First-principles data

At the Stillinger-Weber (force field) level, monoclinic ordered Cd0.5Hg0.5Te0.5Se0.5 in Pm shows a volume per atom of 30.8 A^3/atom.
According to PET-OMat-S (machine-learned potential), monoclinic Al2GaBP4 in Pm has a volume per atom of 18.4 A^3/atom.
At the PET-MAD-S 1.6 (machine-learned potential) level, monoclinic Zn2YLaCs2Te6 in C2/m shows a volume per atom of 38.0 A^3/atom.
At the PET-MAD-S 1.6 (machine-learned potential) level, AlGa3As2P2 in Cmm2 shows a volume per atom of 21.6 A^3/atom.
At the PET-OMAD-S+D3(BJ) (machine-learned potential) level, monoclinic ZnMg2Si3N6 in Cm shows a volume per atom of 10.5 A^3/atom.
At the r2SCAN level, spinel In2HgS4 shows a volume per atom of 23.4 A^3/atom. When it is measured, the volume is 22.57 Å³/atom (diffraction).
According to PBEsol, diamond-cubic Ge in Fd-3m has a volume per atom of 23.0 A^3/atom. When Ge (Fd-3m) is measured, the volume is 22.63 Å³/atom (diffraction).
At the MACE-MPA-0 (machine-learned potential) level, monoclinic InP3O9 in Cc shows a volume per atom of 14.0 A^3/atom. When it is measured, the volume is 13.12 Å³/atom (diffraction).